Calculated properties

MVS gives CoCu2In2 (P3m1) (remark: doubtful) a highest spin magnetic moment among all atomic sites of 1.405 μ_B.
AM05+U gives BaNi4O8 (R-3m) a highest spin magnetic moment among all atomic sites of 1.743 μ_B.
r2SCAN+D3(BJ)-ATM predicts that Cs2KMoBrF5 (I4mm) (-3% isotropic strain within the (001) plane) has a highest spin magnetic moment among all atomic sites of 1.951 μ_B, a strain energy per atom of 6.908 meV per atom and a mean in-plane stress (negative in compression) of -1.226 GPa.
LDA+U gives NiWO4 (P2/c) (+1.5% isotropic strain within the (010) plane) (remark: not the ground state) a highest spin magnetic moment among all atomic sites of 1.778 μ_B. When NiWO4 (P2/c) is measured, the ordered moment is 2.25 μB (for Ni, by neutron diffraction, on a single crystal).
r2SCAN+rVV10 predicts that BaCoSO (P2_1/m) has a highest spin magnetic moment among all atomic sites of 2.302 μ_B. In the lab, BaCoSO (orthorhombic, BaZnSO type, Cmcm) shows an ordered moment of 3.017 μB (single crystal, for Co, 100 K, neutron Laue diffraction refinement).
PBEsol gives Cd3HgMn2Te6 (P3m1) (with the lattice vectors of Cd3HgZn2Te6) a highest spin magnetic moment among all atomic sites of 4.358 μ_B.
r2SCAN gives Li2CrOCl5 (Cm) a highest spin magnetic moment among all atomic sites of 0.921 μ_B.
WC+U predicts that NiSnF6 (R-3) (under 5 GPa) has a highest spin magnetic moment among all atomic sites of 1.820 μ_B.
PBEsol+SOC predicts that Ba2ErPO6 (Fm-3m) has a highest spin magnetic moment among all atomic sites of 2.687 μ_B and a maximum on-site orbital magnetic moment (absolute value) of 4.062 μ_B.
AM05 predicts that PtNi3O6 (R3) (+2% isotropic strain within the (0001) plane) has a highest spin magnetic moment among all atomic sites of 1.250 μ_B.
HSE06 gives GdAsO4 (I4_1/amd) (sheared by +2.25% between the [110] and [001] axes) a highest spin magnetic moment among all atomic sites of 6.947 μ_B, a strain energy per atom of 1.253 meV per atom and a shear stress τ of 1.309 GPa.
TM predicts that IrWO4 (I4_1md) (remark: doubtful: a missing or small moment may come from starting with too little spin, or none) has a highest spin magnetic moment among all atomic sites of 0.000 μ_B.
r2SCAN gives CrTiSi3C5 (P3m1) (+0.5% isotropic strain within the (0001) plane) a highest spin magnetic moment among all atomic sites of 1.944 μ_B, a strain energy per atom of 0.786 meV per atom and a mean in-plane stress (negative in compression) of 2.262 GPa.
PBEsol+SOC predicts that Fr2MoAgI6 (Fm-3m) has a highest spin magnetic moment among all atomic sites of 2.401 μ_B and a maximum on-site orbital magnetic moment (absolute value) of 0.004 μ_B.
r2SCAN+SOC predicts that TiMn2S6 (P-3m1) has a highest spin magnetic moment among all atomic sites of 3.181 μ_B and a maximum on-site orbital magnetic moment (absolute value) of 0.001 μ_B.
r2SCAN predicts that CuAgCoBr4 (I-4) has a highest spin magnetic moment among all atomic sites of 2.500 μ_B.
r2SCAN gives SrRuTeO6 (P312) a highest spin magnetic moment among all atomic sites of 1.300 μ_B.
mBJ predicts that Ca2LaRuO6 (P-1) (remark: not the ground state) has a highest spin magnetic moment among all atomic sites of 2.154 μ_B.
PBEsol gives EuOH (R-3m) (-3% isotropic strain within the (0001) plane) a highest spin magnetic moment among all atomic sites of 6.049 μ_B, a strain energy per atom of 18.44 meV per atom and a mean in-plane stress (negative in compression) of -7.826 GPa.
HSE06 gives Ba2IrNiO6 (Fm-3m) (+3% isotropic strain within the (001) plane) a highest spin magnetic moment among all atomic sites of 1.788 μ_B.
r2SCAN gives Cs2PbMnBr6 (P-3m1) a highest spin magnetic moment among all atomic sites of 4.622 μ_B.
r2SCAN predicts that MgMn4Se2Te3 (I-4m2) has a highest spin magnetic moment among all atomic sites of 4.627 μ_B.
HSE06 predicts that Na2InRhCl6 (R3) (with the lattice vectors of Na2LiRhCl6) has a highest spin magnetic moment among all atomic sites of 1.694 μ_B.
r2SCAN+rVV10 gives AcCuTeO6 (P312) a highest spin magnetic moment among all atomic sites of 1.035 μ_B.
PBEsol+SOC gives TiAgF6 (P-1) (+1.5% isotropic strain within the (001) plane) a highest spin magnetic moment among all atomic sites of 0.583 μ_B and a maximum on-site orbital magnetic moment (absolute value) of 0.114 μ_B.
r2SCAN+rVV10 gives Ba2SrMn2O8 (R-3m) (-1.5% isotropic strain within the (0001) plane) a highest spin magnetic moment among all atomic sites of 1.534 μ_B, a strain energy per atom of 3.016 meV per atom and a mean in-plane stress (negative in compression) of -2.233 GPa.
WC predicts that Rb2V2Br3Cl3 (Pm) (remark: not the ground state) has a highest spin magnetic moment among all atomic sites of 2.495 μ_B.
WC gives NaMnSb (P4/nmm) a highest spin magnetic moment among all atomic sites of 3.923 μ_B. Measurements on it find an ordered moment of 4.08 μB (for Mn, at 24 K, by neutron diffraction).
r2SCAN predicts that Ag2FeBr4 (Cmmm) has a highest spin magnetic moment among all atomic sites of 3.643 μ_B.
HSE06 predicts that rock-salt CrN (Fm-3m) has a highest spin magnetic moment among all atomic sites of 2.535 μ_B. Measurements on it find an ordered moment of 2.4 μB (for Cr, in the orthorhombic phase below the Néel point, by neutron diffraction).
PBEsol gives CoCd3O4 (Pmmm) a highest spin magnetic moment among all atomic sites of 2.490 μ_B.
optB88-vdW gives Ni2SiO4 spinel (ε_biax = +1.6% in the (110) plane, all other strains zero) a highest spin magnetic moment among all atomic sites of 1.563 μ_B. When unstrained Ni2SiO4 (Pnma) is measured, the ordered moment is 2.03 μB (for Ni, 2 K, neutron powder diffraction).